Within MACE-MPA-0 (machine-learned potential), Na2O4SiZn (C222_1, no. 20) is found to have a volume of 13.3 Å³ per atom. Measurements on Na2O4SiZn (Pc) find a volume of 12.51 Å³/atom (diffraction).
LiNa5S6 (Amm2, no. 38) was studied in DFT (PBE), where its lattice constant a equals 5.317 Å, its lattice constant b equals 13.13 Å, its lattice constant c equals 7.578 Å, its density equals 1.973 g/cm³ and its mean distance to the nearest neighbour equals 2.499 Å.
Mg2Ni (I4/mcm, no. 140) was studied in LAK, where its theoretical band gap equals 0.00 eV.
Within PET-OMAD-S (machine-learned potential), Nb3Tl (Pm-3n) is found to have a volume of 18.4 Å³ per atom. Measurements on it find a volume of 18.58 Å³/atom (diffraction).
Within r2SCAN+D3(BJ), Cd2SeTe (Cm, no. 8) (under uniaxial strain of +3% in the [010] direction, other dimensions fixed) is found to have a hole mass (harmonic mean over directions) of 0.233 m_e.
Within DFT (PBEsol), Yb (Fm-3m, no. 225) (remark: doubtful) is found to have a volume of 36.9 Å³ per atom. When Yb (Fm-3m) is measured, the volume is 41.28 Å³/atom (diffraction).
Within r2SCAN meta-GGA, CoMnPdPt (Pmmm, no. 47) is found to have a net moment of 0.00 μB per atom.
Within DFT (PBE), KF (Fm-3m) (+2.4% biaxial strain in the (111) plane) is found to have a lowest optical phonon at the zone centre (negative if imaginary) of 153.4 cm⁻¹, a mean electronic relative permittivity of 1.940, a long-wavelength refractive index (mean over directions) of 1.393 and a birefringence (extraordinary less ordinary index) of -0.004. In the lab, unstrained KF (Fm-3m) shows an electronic permittivity of 1.86 (low temperature). In the lab, unstrained KF (cubic, Fm-3m) shows a refractive index of 1.38 (single crystal, at 300 nm, 298 K).
Within PBE+U, Al5Lu3O14V (P321, no. 150) is found to have a largest spin moment on one atom of 1.020 μB.
Within HSE06@PBE, a free-standing 2D crystal of SSe3W2 (remark: doubtful) is found to have an electron affinity of 3.03 eV.
KNaH2S2 (Pm) (-1.5% biaxial strain in the (001) plane) was studied in GW (G₀W₀@LDA), where its theoretical band gap equals 4.95 eV.
GaNaO4Si (I2_12_12_1, no. 24) (under 3 GPa pressure) was studied in DFT-LDA, where its hole mass (harmonic mean over directions) equals 3.211 m_e.
CeLa3O4 (Amm2, no. 38) (under 15 GPa pressure) was studied in r2SCAN meta-GGA, where its net moment equals 0.37 μB per atom.
Within DFT (PBEsol), GeO8SiSn2 (Cmmm, no. 65) (-1% strain applied along the [010] axis) is found to have a hole mass (harmonic mean over directions) of 1.340 m_e, an energy relative to the unstrained cell of 1.607 meV/atom and a uniaxial stress, positive in tension of -4.568 GPa.
Co7Mn (P4/mmm, no. 123) was studied in DFT (PBEsol), where its volume equals 10.4 Å³ per atom.
B1 PY was studied in DFT-LDA, where its volume equals 21.4 Å³ per atom. In the lab, it shows a volume of 22.57 Å³/atom (diffraction).
Cd6S2SeTe3 (Cm, no. 8) (-1% equibiaxial strain in (001)) was studied in PET-MAD-S 1.6 (machine-learned potential), where its volume equals 30.3 Å³ per atom.
C5Hf6 (C2/m, no. 12) was studied in DFT (PBEsol), where its volume equals 13.4 Å³ per atom.
Within SevenNet-0+D3(BJ) (machine-learned potential), HfO8Ti2V (Cm, no. 8) is found to have a bulk modulus of 165 GPa.
Within PET-OMAD-S (machine-learned potential), O9Pb3Ti2Zr (Cmm2, no. 35) (remark: doubtful: it relaxed to a cell whose proportions differ from the given one's by over 8%; without LO-TO splitting) is found to have a top optical phonon of 730 cm⁻¹.
CdGeN2 (P3m1, no. 156) (under biaxial strain of +3% in the (10-10) plane, other dimensions fixed) was studied in DFT-LDA, where its density of states at the Fermi level equals 0.137 states/eV per atom, its energy relative to the unstrained cell equals 24.27 meV/atom and its mean in-plane stress, positive in tension equals 8.980 GPa.
Hf2KLaO6 (P4/mmm, no. 123) was studied in MACE-MPA-0 (machine-learned potential), where its energy of formation equals -3.45 eV per atom.
HfN3P (Amm2, no. 38) was studied in DFT (PBEsol), where its lowest optical phonon at the zone centre (negative if imaginary) equals 74.17 cm⁻¹.
Within r2SCAN meta-GGA, a free-standing 2D crystal of InNb2S4ScSe4 (+4% equibiaxial in-plane strain) (remark: doubtful) is found to have an ionization potential of 5.96 eV.
Within DFT (PBE), C4Ge3PbSi6 (R3m, no. 160) (in the unit cell of SnSi6C4Ge3) is found to have a mean distance to the nearest neighbour of 2.093 Å and a mean distance from the Pb site to its 10 nearest neighbours of 3.208 Å.
Ca2MoNiO6 (Fm-3m, no. 225) was studied in PBE+U, where its largest spin moment on one atom equals 1.704 μB.
O3SiZn (Ibam, no. 72) was studied in DFT (PBEsol), where its lattice constant a equals 9.373 Å, its lattice constant b equals 10.92 Å, its lattice constant c equals 5.497 Å, its density equals 3.341 g/cm³, its mean distance to the nearest neighbour equals 1.691 Å and its shortest distance from O to its first shell of neighbours equals 1.628 Å. When O3SiZn (amorphous) is measured, the density is 3.86 g/cm³ (glass).
Co11Rh (Pmm2, no. 25) (+1.5% equibiaxial strain in (100)) was studied in DFT (PBEsol), where its density of states within about 0.4 eV of the Fermi level equals 1.062 states/eV per atom, its spin polarisation near the Fermi level equals -42.40 %, its largest spin moment on one atom equals 1.680 μB, its energy relative to the unstrained cell equals 6.083 meV/atom and its mean in-plane stress, positive in tension equals 6.296 GPa.
Within PBE+D3(BJ), CdCl2 (P-4m2) is found to have a density of 3.572 g/cm³, a mean distance to the nearest neighbour of 2.496 Å, a lattice constant a of 4.048 Å, a lattice constant c of 5.200 Å and a shortest distance from Cd to another atom of 2.496 Å. Experimentally, CdCl2 (hexagonal, R-3m) has a density of 4.047 g/cm³ (298 K).
Within r2SCAN meta-GGA, AlAs4In3 (P1, no. 1) (Cm ordered phase, 42% dissimilar pairs) is found to have a lattice constant a of 4.238 Å, a lattice constant b of 7.342 Å, a lattice constant c of 7.347 Å, a density of 5.170 g/cm³ and a mean distance to the nearest neighbour of 2.547 Å.
Within DFT-LDA, CGa2S (P3m1, no. 156) is found to have a hole mass (harmonic mean over directions) of 0.355 m_e.
Within DFT (PBEsol), NbRu2Ti (P4/mmm, no. 123) (under uniaxial strain of -2.25% in the [110] direction, other dimensions fixed) is found to have a mean distance to the nearest neighbour of 2.609 Å, a shortest distance from Nb to its first shell of neighbours of 2.694 Å and a longest distance from Nb to its first shell of neighbours of 3.155 Å.